Simulation summary

At the PBE level, Ge11C in P3m1 shows an elastic constant C33 of 165.4 GPa and an elastic constant C44 of 38.67 GPa.
According to vdW-DF-C09, hexagonal lanthanum oxide has an elastic constant C33 of 141.5 GPa and an elastic constant C44 of 75.41 GPa.
According to PBE+D3(BJ), Re2SSe3 in P3m1 has an elastic constant C33 of 68.65 GPa, an elastic constant C44 of 21.09 GPa and a Poisson's ratio (Hill average) of 0.217.
At the BLYP level, the Ba-Bi-Pb compound BaBi2Pb in P4/mmm shows an elastic constant C33 of 46.67 GPa, an elastic constant C44 of 13.97 GPa, a Poisson's ratio (Hill average) of 0.372, a longitudinal speed of sound in a polycrystal of 2.218 km/s, a transverse speed of sound in a polycrystal of 1.003 km/s and an elastic Debye temperature of 99.78 K.
At the LDA level, Ge3SSeTe in P3m1 shows an elastic constant C33 of 61.03 GPa, an elastic constant C44 of 41.23 GPa, a Poisson's ratio (Hill average) of 0.240, a longitudinal speed of sound in a polycrystal of 4.075 km/s, a transverse speed of sound in a polycrystal of 2.384 km/s and an elastic Debye temperature of 280.8 K.
According to PBEsol, SrCaNCl in R3m has an elastic constant C33 of 104.2 GPa and an elastic constant C44 of 32.64 GPa.
According to PBEsol, cadmoselite (cadmium selenide) has an elastic constant C33 of 83.83 GPa, an elastic constant C44 of 13.03 GPa, a Poisson's ratio (Hill average) of 0.369, a longitudinal speed of sound in a polycrystal of 3.587 km/s, a transverse speed of sound in a polycrystal of 1.634 km/s and an elastic Debye temperature of 180.6 K. As measured, it has a C33 of 83.6 GPa (single crystal, 298 K), a C44 of 13.4 GPa, a Poisson's ratio of 0.38 (polycrystal, 295 K, from pulse-echo speeds of sound), a longitudinal speed of sound of 3.68 km/s (polycrystal, 295 K, ultrasonic pulse-echo), a transverse speed of sound of 1.59 km/s and a Debye temperature of 180 K.
At the r2SCAN level, SiSn in P6_3mc shows an elastic constant C33 of 145.2 GPa, an elastic constant C44 of 34.05 GPa, a Poisson's ratio (Hill average) of 0.227, a Vickers hardness (empirical estimate) of 6.404 GPa, a longitudinal speed of sound in a polycrystal of 5.175 km/s and a transverse speed of sound in a polycrystal of 3.074 km/s.
At the PBE level, KAuSeO6 in P312 shows an elastic constant C33 of 48.59 GPa, an elastic constant C44 of 13.51 GPa, a Poisson's ratio (Hill average) of 0.287, a longitudinal speed of sound in a polycrystal of 4.245 km/s, a transverse speed of sound in a polycrystal of 2.320 km/s and an elastic Debye temperature of 309.6 K.
According to PBE, K2TaSbO6 in P4/mmm has an elastic constant C33 of 362.3 GPa, an elastic constant C44 of 98.72 GPa, a Poisson's ratio (Hill average) of 0.211, a longitudinal speed of sound in a polycrystal of 7.244 km/s, a transverse speed of sound in a polycrystal of 4.384 km/s and an elastic Debye temperature of 613.5 K.
According to PBEsol, LiAgIn2S4 (lithium silver indium sulfide) in I-4 (same cell size and shape as LiAgIn2Se4) has an elastic constant C33 of 43.29 GPa and an elastic constant C44 of 23.27 GPa.
According to r2SCAN, MgGeAs2 in I-42d has an elastic constant C33 of 74.75 GPa, an elastic constant C44 of 42.08 GPa, a Poisson's ratio (Hill average) of 0.289, a longitudinal speed of sound in a polycrystal of 4.892 km/s, a transverse speed of sound in a polycrystal of 2.663 km/s and an elastic Debye temperature of 303.9 K.
According to PBE, CaMgTi2P4 in P4/mmm has an elastic constant C33 of 208.4 GPa, an elastic constant C44 of 40.47 GPa, a Poisson's ratio (Hill average) of 0.263, a longitudinal speed of sound in a polycrystal of 6.931 km/s, a transverse speed of sound in a polycrystal of 3.929 km/s and an elastic Debye temperature of 496.1 K.
According to PBE, wurtzite copper(I) iodide has an elastic constant C33 of 72.81 GPa, an elastic constant C44 of 12.25 GPa, a Poisson's ratio (Hill average) of 0.331, a longitudinal speed of sound in a polycrystal of 3.239 km/s, a transverse speed of sound in a polycrystal of 1.629 km/s and an elastic Debye temperature of 178.9 K. Measurements on CuI (zincblende, F-43m) find a longitudinal speed of sound of 2.797 km/s (single crystal, 300 K, Hill average of single-crystal constants, ultrasonic pulse) and a Debye temperature of 181 K.
According to PBEsol, Li3Cl2F in I4/mmm has an elastic constant C33 of 34.59 GPa, an elastic constant C44 of 22.79 GPa, a Poisson's ratio (Hill average) of 0.209, a longitudinal speed of sound in a polycrystal of 5.123 km/s, a transverse speed of sound in a polycrystal of 3.109 km/s and an elastic Debye temperature of 422.5 K.
According to r²SCAN+D3(BJ), hexagonal cadmium sulfide has an elastic constant C33 of 94.31 GPa, an elastic constant C44 of 14.15 GPa, a Poisson's ratio (Hill average) of 0.381, a longitudinal speed of sound in a polycrystal of 4.196 km/s, a transverse speed of sound in a polycrystal of 1.841 km/s and an elastic Debye temperature of 211.5 K. In the lab, it shows a C33 of 94.4 GPa (greenockite, single crystal, 298 K), a C44 of 14.9 GPa (hexagonal, single crystal, constant electric field), a Poisson's ratio of 0.364 (isotropic average of measured elastic constants), a longitudinal speed of sound of 4.24 km/s (wurtzite), a transverse speed of sound of 1.8 km/s (300 K) and a Debye temperature of 215 K (hexagonal).
At the WC level, BaCu2Se2 in I4/mmm shows an elastic constant C33 of 105.1 GPa, an elastic constant C44 of 14.74 GPa, a Poisson's ratio (Hill average) of 0.343, a longitudinal speed of sound in a polycrystal of 3.763 km/s, a transverse speed of sound in a polycrystal of 1.840 km/s and an elastic Debye temperature of 222.4 K.
According to PBE, GaPO4 (gallium phosphate) in I-4 has an elastic constant C33 of 56.33 GPa, an elastic constant C44 of 21.59 GPa, a longitudinal speed of sound in a polycrystal of 4.256 km/s, a transverse speed of sound in a polycrystal of 2.607 km/s and an elastic Debye temperature of 342.9 K.
According to PBEsol, ZnGeN2 (zinc germanium nitride) in P3m1 (same cell size and shape as ZnSnN2) has an elastic constant C33 of 155.3 GPa, an elastic constant C44 of 60.89 GPa, a Poisson's ratio (Hill average) of 0.158, a longitudinal speed of sound in a polycrystal of 5.381 km/s, a transverse speed of sound in a polycrystal of 3.430 km/s and an elastic Debye temperature of 471.1 K.
According to PBEsol, RbYS2 (rubidium yttrium sulfide) in R-3m has an elastic constant C33 of 83.48 GPa, an elastic constant C44 of 28.23 GPa, a Poisson's ratio (Hill average) of 0.244, a longitudinal speed of sound in a polycrystal of 4.761 km/s, a transverse speed of sound in a polycrystal of 2.772 km/s and an elastic Debye temperature of 307.4 K.
At the GFN1-xTB (tight binding) level, Mo3ReS8 (molybdenum rhenium sulfide) in P-6m2 (remark: doubtful: it relaxed to a cell whose proportions differ from the given one's by over 8%) shows an elastic constant C33 of 78.84 GPa, an elastic constant C44 of 5.10 GPa and a Poisson's ratio (Hill average) of 0.343.
At the PBEsol level, Al4P2AsSb in P-42m shows an elastic constant C33 of 107.6 GPa, an elastic constant C44 of 49.32 GPa, a Poisson's ratio (Hill average) of 0.275, a Vickers hardness (empirical estimate) of 5.825 GPa, a longitudinal speed of sound in a polycrystal of 6.138 km/s and a transverse speed of sound in a polycrystal of 3.422 km/s.
According to PBEsol, Cu2CdZnO4 in P4/mmm has an elastic constant C33 of 216.6 GPa, an elastic constant C44 of 49.08 GPa, a Poisson's ratio (Hill average) of 0.390, a longitudinal speed of sound in a polycrystal of 5.589 km/s, a transverse speed of sound in a polycrystal of 2.370 km/s and an elastic Debye temperature of 365.9 K.
At the LDA level, InScZnO4 (indium scandium zinc oxide) in R3m shows an elastic constant C33 of 241.3 GPa, an elastic constant C44 of 53.99 GPa, a Poisson's ratio (Hill average) of 0.351, a longitudinal speed of sound in a polycrystal of 6.595 km/s, a transverse speed of sound in a polycrystal of 3.159 km/s and an elastic Debye temperature of 458.9 K.
According to PBE, ScInN2 (scandium indium nitride) in P4/mmm has an elastic constant C33 of 270.5 GPa and an elastic constant C44 of 126.1 GPa.
At the r²SCAN+D3(BJ) level, AgInS2 (silver indium sulfide) in I-42d (same cell size and shape as AgInSe2) shows an elastic constant C33 of 46.33 GPa, an elastic constant C44 of 25.05 GPa, a Poisson's ratio (Hill average) of 0.253, a longitudinal speed of sound in a polycrystal of 3.521 km/s, a transverse speed of sound in a polycrystal of 2.025 km/s and an elastic Debye temperature of 221.6 K. In the lab, unstrained AgInS2 (chalcopyrite, I-42d) shows a Debye temperature of 201 K.
According to PBE, GaAlP2 (gallium aluminum phosphide) in P3m1 (same cell size and shape as GaAlAs2) has an elastic constant C33 of 114.6 GPa, an elastic constant C44 of 36.80 GPa, a Poisson's ratio (Hill average) of 0.129, a longitudinal speed of sound in a polycrystal of 5.990 km/s, a transverse speed of sound in a polycrystal of 3.909 km/s and an elastic Debye temperature of 444.3 K.
According to PBEsol, NaTaO3 (sodium tantalate) in R3c has an elastic constant C33 of 235.8 GPa, an elastic constant C44 of 45.69 GPa, a Poisson's ratio (Hill average) of 0.287, a longitudinal speed of sound in a polycrystal of 5.672 km/s, a transverse speed of sound in a polycrystal of 3.101 km/s and an elastic Debye temperature of 451.5 K.
According to PBEsol, AlP (aluminum phosphide) in R-3m (same cell size and shape as GaP) has an elastic constant C33 of 190.3 GPa, an elastic constant C44 of 29.79 GPa, a Poisson's ratio (Hill average) of 0.305, a longitudinal speed of sound in a polycrystal of 7.774 km/s, a transverse speed of sound in a polycrystal of 4.114 km/s and an elastic Debye temperature of 500.0 K. As measured, unstrained AlP (F-43m) has a Debye temperature of 687 K (300 K).
At the PBEsol level, Rb2ThF6 (rubidium thorium fluoride) in P-62m (same cell size and shape as K2ThF6) shows an elastic constant C33 of 151.3 GPa, an elastic constant C44 of 22.95 GPa, a Poisson's ratio (Hill average) of 0.345, a longitudinal speed of sound in a polycrystal of 4.130 km/s, a transverse speed of sound in a polycrystal of 2.007 km/s and an elastic Debye temperature of 268.1 K.
At the PBEsol level, Sr5Cd4Al in P4/mmm shows an elastic constant C33 of 47.18 GPa and an elastic constant C44 of 27.29 GPa.
According to PBEsol, Mg2Zn2S3Se in P3m1 (same cell size and shape as Cd2Zn2S3Se) has an elastic constant C33 of 98.54 GPa, an elastic constant C44 of 18.90 GPa, a Poisson's ratio (Hill average) of 0.302, a longitudinal speed of sound in a polycrystal of 5.063 km/s, a transverse speed of sound in a polycrystal of 2.696 km/s and an elastic Debye temperature of 316.5 K.